Calculated properties

SevenNet-l3i5 (machine-learned potential) predicts that rhombohedral Sc2C3N6 [R-3c, rhombohedral] has a cell volume per atom of 14 A^3/atom.
rev-vdW-DF2 predicts that CdI2-type NiO2 (uniaxial [1-100] strain of -0.75%) has a cell volume per atom of 10 A^3/atom.
LAK gives tetragonal Sc3Ir2Ag [P4/mmm, tetragonal] a cell volume per atom of 19 A^3/atom.
vdW-DF3-opt2 gives triclinic Cs3RbPd2TeSe3 [P1, triclinic] a cell volume per atom of 33 A^3/atom.
vdW-DF3-opt2 gives monoclinic In2PbGeTe2 [Cm, monoclinic] (biaxial ε_∥ = +1%, (001) plane) a cell volume per atom of 35 A^3/atom.
PBEsol predicts that orthorhombic BaSr2MgTe4 [Cmmm, orthorhombic] has a cell volume per atom of 35 A^3/atom.
HSE06 predicts that A15 Cr3Ge has a cell volume per atom of 12 A^3/atom.
HSEsol gives rhombohedral Sr2CuZn [R3m, rhombohedral] (uniaxial [11-20] strain of +1.2%) a cell volume per atom of 33 A^3/atom.
r2SCAN+SOC gives rhombohedral ZnGePAs [R3m, rhombohedral] (at 1 GPa) a cell volume per atom of 21 A^3/atom.
optPBE-vdW gives tetragonal HfZr2TiO8 [P-42m, tetragonal] (biaxial ε_∥ = -0.5%, (100) plane) a cell volume per atom of 11 A^3/atom.
r²SCAN predicts that orthorhombic Rb2Au2Se3S [Amm2, orthorhombic] has a cell volume per atom of 29 A^3/atom.
PBEsol predicts that orthorhombic LaYRhNi [Amm2, orthorhombic] has a cell volume per atom of 21 A^3/atom.
LDA predicts that CsNa2Sb [R-3m] (remark: doubtful: it relaxed to a cell whose proportions differ from the given one's by over 8%) has a cell volume per atom of 34 A^3/atom.
HSE06 gives trigonal In3Al3P2As4 [P3m1, trigonal] a cell volume per atom of 25 A^3/atom.
r²SCAN predicts that orthorhombic Cu2CdSnS2Te2 [Fmm2, orthorhombic] has a cell volume per atom of 25 A^3/atom.
r2SCAN+SOC gives tetragonal TiIr2Ga [I4/mmm, tetragonal] a cell volume per atom of 14 A^3/atom.
LDA gives rhombohedral LiYTe2 [R3m, rhombohedral] a cell volume per atom of 34 A^3/atom.
PBEsol predicts that trigonal MgZn2O3 [P-3m1, trigonal] has a cell volume per atom of 10 A^3/atom.
LAK predicts that cubic NaKBr2 [Fm-3m, cubic] has a cell volume per atom of 28 A^3/atom.
HSE06 gives orthorhombic Al3B2As5 [Imm2, orthorhombic] (biaxial ε_∥ = +3%, (100) plane) a cell volume per atom of 20 A^3/atom.
EAM (force field) gives MoSi2-type Au2Al [I4/mmm, tetragonal] a cell volume per atom of 17 A^3/atom.
r²SCAN gives trigonal Ni3Co2Cu [P-3m1, trigonal] a cell volume per atom of 11 A^3/atom.
optB88-vdW gives trigonal Ru7Rh2 [P-31m, trigonal] a cell volume per atom of 14 A^3/atom.
Experimentally, SrCu2Ga (R-3m) has a volume of 20.96 Å³/atom (diffraction). HISS predicts that monoclinic SrCu2Ga [C2/m, monoclinic] has a cell volume per atom of 21 A^3/atom.